First-principles data

Hg5O4Cl2 in C2/m by r²SCAN+D4 => calculated minimum direct band gap 1.56 eV
Ti₂K₂O₅ in P4/nmm by r2SCAN => calculated density 3.05 g/cm^3, energy relative to the most stable decomposition products 55 meV/atom, E_coh per atom 5.67 eV per atom
NaSbTe₂ in R3̄m by r²SCANh => calculated minimum direct band gap 1.62 eV, calculated density 5.26 g/cm^3 [experimental value: NaSbTe2 (alloy, Fm-3m): band gap 0.47 eV; NaSbTe2 (cubic, Fm-3m): density 5.24 g/cm³ (calculated from lattice parameters; quenched, metastable)]
Fe3GeTe2 in P63/mmc by r2SCAN => calculated VBM–CBM gap 0.00 eV
NiLa in Cmcm by PBE => calculated density 7.11 g/cm^3, energy relative to the most stable decomposition products -28 meV/atom, E_coh per atom 4.82 eV per atom, DOS at E_F 0.81 per eV per atom
CrNaS in P4/nmm by r2SCAN => maximum on-site magnetic moment 3.55 Bohr magnetons, μ_0M 0.00 T, unsigned degree of spin polarisation at E_F 0.0 %, lowest energy among non-FM spin configurations, referenced to FM -677.7 meV per magnetic atom
NiLi₂P in P6₃/mmc by r2SCAN (remark: the magnetic order is undecided) => magnetic moment per atom 0.05 μB per atom
AuBi₄Te₅S₃ in R3m by r2SCAN => calculated density 7.33 g/cm^3, energy relative to the most stable decomposition products 67 meV/atom, E_coh per atom 2.75 eV per atom, DOS at E_F 0.23 per eV per atom
BI₃ in P6₃/m by HSE06 => calculated VBM–CBM gap 3.62 eV
Tc₂NbHf in Fm3̄m by r2SCAN => modulus of rigidity 95 GPa, modulus of elasticity in tension 250 GPa
Pb2FeOsO6 in P-1 by r²SCAN+U => cell volume per atom 12.4 Å3/atom
ReCrO₃F₃ in P1 by r²SCAN+U => calculated VBM–CBM gap 0.36 eV